crystal & space group & measured & theory & bulk modulus [GPa] \\
\hline
orthorhombic Li$_2$NbO$_4$Ta & Pmma, orthorhombic & - & r2SCAN+rVV10 & 167 \\
rhombohedral P$_4$Si$_2$Ta & R3m, rhombohedral & - & r2SCAN+rVV10 & 53 \\
MgRu2Zn & I4/mmm & - & r²SCAN & 147 \\
rhombohedral B$_2$MoO$_6$Y & R-3, rhombohedral & - & r²SCAN & 169 \\
GaSbSe3 & R3m & - & r2SCAN+rVV10 & 34 \\
orthorhombic Ba$_2$PRb$_2$Sb & Cmm2, orthorhombic & - & r2SCAN+rVV10 & 16 \\
tetragonal AlN$_3$Nb$_2$Ti$_3$ & P4/mmm, tetragonal & - & r²SCAN & 209 \\
triclinic PdPt$_3$Se$_8$Th$_2$ & P-1, triclinic & - & r2SCAN+rVV10 & 81 \\
hexagonal lanthanum monotelluride & P-6m2, hexagonal & LaTe (Fm-3m): bulk modulus = 55 GPa & PBEsol & 56 \\
trigonal BiCl$_6$Sc & P-31c, trigonal & - & r²SCAN & 9 \\
CuAl4As3TeSe & Imm2 & - & r²SCAN & 71 \\
rhombohedral Al$_3$GaO$_6$ & R3, rhombohedral & - & r²SCAN & 251 \\
hexagonal LiZn$_3$ & P6$_3$/mmc, hexagonal & - & r²SCAN & 69 \\
BiSc2Te2 & R-3m & - & r²SCAN & 22 \\
trigonal CRe$_2$W$_2$ & P-3m1, trigonal & - & r²SCAN & 349 \\
rhombohedral AsGaGeLaO$_2$YZn & R3m, rhombohedral & - & r²SCAN & 89 \\